beta-Li3PO4 (Pmn21), +2.4% uniaxial strain along [001]
functional: DFT (PBE)
calculated band gap E_g: 5.84 eV
measured: unstrained Li3PO4 (Pnma): optical gap 8.16 eV (single crystal, 293 K, optical absorption edge at K = 100 cm-1)

ordered Mo0.5W0.5 (Pm-3m), in the NbW lattice
functional: PET-OMat-S (machine-learned potential)
bulk elastic modulus: 207 GPa

CoBrI (R3m)
functional: rev-vdW-DF2
theoretical density: 5.753 g/cm^3
mean NN distance: 2.616 Å
lattice parameter a: 3.770 Å
lattice parameter c: 18.69 Å
average nearest-neighbor distance at the 6-coordinate Co site: 2.635 Å

InAl2P3 (P3m1), uniaxially strained by +1% along [1-100]
functional: HSE06@PBE
calculated band gap E_g: 1.97 eV

Be3ZnO4 (I-42m)
functional: MACE-MPA-0 (machine-learned potential)
formation enthalpy: -2.48 eV atom⁻¹

BaTiO3 (Pm-3m), in the PbTiO3 lattice
functional: DFT (PBE)
m_e*: 0.59 m_e
measured: unstrained BaTiO3 (phase not stated): electron mass 10 m_e (smallest effective mass, slightly oxygen-deficient)

GeC3O8 (C2), +3% isotropic strain within the (001) plane
functional: HSE06@PBE
calculated E_g^dir: 6.479 eV

tetragonal WO3 (P4/nmm), -1% isotropic strain within the (001) plane
functional: DFT (PBE)
remark: doubtful
m_e*: 0.25 m_e
measured: unstrained WO3 (P21/c): electron mass 0.9 m_e (298 K, approximate value)

InGaO3 (R-3)
functional: DFT (PBE)
lattice parameter a: 5.293 Å
lattice parameter c: 14.27 Å
theoretical density: 6.692 g/cm^3
mean NN distance: 2.009 Å

TaNO (C2/m), +2% biaxial strain in the (001) plane
functional: DFT (PBEsol)
lattice parameter a: 13.29 Å
b-axis length: 3.928 Å
lattice parameter c: 6.632 Å
theoretical density: 8.522 g/cm^3
mean NN distance: 1.955 Å
shortest Ta–X distance (X in the first shell): 1.907 Å
measured: TaNO (C2/m): a = 12.931, b = 3.874, c = 6.698 Å (powder X-ray diffraction, on the paper's own axes)

nevskite (BiSe), +1% isotropic strain within the (0001) plane
functional: PBE0
calculated E_g^dir: 0.759 eV

rutile SnO2 (P42/mnm), at 8 GPa
functional: DFT (PBE)
calculated band gap E_g: 0.49 eV
measured: SnO2 (P42/mnm) at ambient pressure: band gap 3.5 eV (approximate)

MgGeAs2 (Pna21)
functional: MS2
calculated E_g^dir: 1.314 eV

LuLaTe6, freestanding sheet, +2.4% in-plane biaxial strain
functional: DFT (PBE)
calculated band gap E_g: 0.00 eV

cubic BiFeO3
functional: hybrid DFT (HSE06)
magnetic moment per atom: 1.00 μB per atom
measured: BiFeO3 (perovskite): saturation moment per atom 0.01 μB (in a saturating field, 5 K, weak ferromagnetism of canted antiferromagnet, epitaxial film, SQUID magnetometry)

Ti3CN2 (P-3m1), in the Hf3CN2 lattice
functional: DFT (PBE)
mean NN distance: 2.258 Å
average nearest-neighbor distance at the 6-coordinate Ti site: 2.289 Å

ScBN2 (P-6m2)
functional: DFT-LDA
volume per atom: 10.4 Å3/atom

LuYAl2O6 (P4/mmm)
functional: DFT (r2SCAN)
calculated E_g^dir: 4.153 eV

TlGaSeTe (Fmmm), uniaxially strained by +1.6% along [100]
functional: DFT (PBEsol)
distance from Se to its farthest first-shell neighbor: 2.461 Å
mean strain normal to the load axis: -0.432 %

ordered Ga0.5Al0.5As (R3m), in the GaAlP2 lattice
functional: DFT (PBEsol)
mean NN distance: 2.362 Å
average nearest-neighbor distance at the 4-coordinate As site: 2.362 Å

ScYAl4N6 (Cm)
functional: DFT (PBEsol)
formation enthalpy: -1.56 eV atom⁻¹

Li3Ge (Fm-3m), in the In3Ge lattice
functional: RPBE
remark: doubtful
DOS near E_F (about ±0.2 eV): 0.569 states/eV per atom

Ti2Ni (Fd-3m), uniaxially strained by +2.4% along [001]
functional: DFT (PBEsol)
volume per atom: 14.5 Å3/atom
measured: unstrained Ti2Ni (Fd-3m): volume 14.94 Å³/atom (diffraction)

HfWO4 (Pc), +1% (001) biaxial strain, out-of-plane dimension fixed
functional: MACE-MPA-0 (machine-learned potential)
total energy per atom referenced to zero strain: 3.090 meV atom⁻¹
mean in-plane stress (negative in compression): 4.204 GPa

Mn3AsO7 (R3m)
functional: PBE+U
largest atomic spin magnetic moment: 4.010 μB

bcc Nb
functional: TPSS
bulk elastic modulus: 179 GPa
measured: bulk modulus 170 GPa (bcc)

Li2TaNbO6 (R-3)
functional: DFT (PBE)
volume per atom: 10.8 Å3/atom

CsFe2SiAs (I4mm), AFM stacking of FM (110) layers
functional: DFT (PBEsol)
remark: doubtful
DOS near E_F (about ±0.4 eV): 1.053 states/eV per atom
largest atomic spin magnetic moment: 0.581 μB
total energy with respect to the ferromagnetically initialised solution: 78.82 meV per Fe atom

BaFe2S3 (Cmcm), +4.5% [100]/[001] shear strain
functional: PW91
DOS near E_F (about ±0.4 eV): 0.589 states/eV per atom

ordered Sn0.5Si0.5C (P3m1)
functional: GLLB-SC
calculated band gap E_g: 2.02 eV

GeWO5 (Pmma), +1% uniaxial strain along [100]
functional: DFT (PBE)
distance from Ge to its farthest first-shell neighbor: 1.997 Å
mean strain normal to the load axis: -0.291 %

In2GaAlO6 (P-6m2), +1% biaxial strain in the (0001) plane
functional: DFT (PBE)
total energy per atom referenced to zero strain: 2.068 meV atom⁻¹
mean in-plane stress (negative in compression): 2.792 GPa